{"formula": "cubic yttrium thallium zinc phosphide Y3TlZnP4", "sg": "P-43m", "case": "at 3 GPa", "xc": "r2SCAN", "computed smallest direct gap [eV]": 1.926}
{"formula": "rutile TiO2", "sg": "P42/mnm", "case": "+0.75% biaxial strain in the (001) plane", "measured": "unstrained TiO2 (rutile, P42/mnm): smallest direct gap = 3.2 eV", "xc": "PBE0", "computed smallest direct gap [eV]": 4.024}
{"formula": "trigonal AlB3N2P2", "sg": "P3m1", "xc": "r2SCAN", "computed smallest direct gap [eV]": 1.183}
{"formula": "2H-SnS2", "case": "-3.6% biaxial strain in the (0001) plane, other dimensions held", "measured": "unstrained SnS2 (P-3m1): smallest direct gap = 2.88 eV (optical measurement)", "xc": "HSE06", "computed smallest direct gap [eV]": 2.771}
{"formula": "trigonal gallium aluminum arsenide Ga2AlAs3", "sg": "P3m1", "xc": "r2SCAN", "computed smallest direct gap [eV]": 1.238}
{"formula": "Cd2SeTe", "sg": "P-4m2", "xc": "B3LYP", "computed smallest direct gap [eV]": 1.567}
{"formula": "monoclinic Ge4STe3", "sg": "Pm", "xc": "GW (G0W0@PBE)", "remark": "doubtful", "computed smallest direct gap [eV]": 0.300}
{"formula": "MgZnSe2", "sg": "P-4m2", "case": "+0.5% biaxial strain in the (100) plane", "xc": "HSE06@PBE", "computed smallest direct gap [eV]": 2.595}
{"formula": "stannite Cu2ZnSiTe4", "sg": "I-42m", "case": "on the lattice of Cu2CdSiTe4", "measured": "unstrained Cu2ZnSiTe4 (tetragonal, I-42m): band gap = 1.47 eV", "xc": "r²SCAN+D3(BJ)", "computed smallest direct gap [eV]": 0.430}
{"formula": "monoclinic potassium sodium titanium oxide KNaTiO3", "sg": "C2/c", "case": "-3% uniaxial strain along [010]", "xc": "GLLB-SC", "computed smallest direct gap [eV]": 6.187}
{"formula": "trigonal Ga3P2As", "sg": "P3m1", "case": "-1.6% biaxial strain in the (0001) plane", "xc": "PBEsol", "computed smallest direct gap [eV]": 1.279}
{"formula": "orthorhombic lead zinc oxide PbZnO2", "sg": "Pmma", "xc": "rVV10", "computed smallest direct gap [eV]": 0.825}
{"formula": "Mo3S5Te", "case": "2D form", "xc": "r²SCAN+rVV10", "computed smallest direct gap [eV]": 1.808}
{"formula": "trigonal InBAl2N4", "sg": "P3m1", "xc": "GW (G0W0@PBEsol)", "computed smallest direct gap [eV]": 2.148}
{"formula": "orthorhombic Ti2SiGeO8", "sg": "Immm", "case": "+1.5% biaxial strain in the (001) plane, other dimensions held", "xc": "HSE06", "computed smallest direct gap [eV]": 2.751}
{"formula": "tetragonal lanthanum tantalum oxide LaTaO4", "sg": "P-4m2", "xc": "GW (G0W0@PBE)", "computed smallest direct gap [eV]": 3.813}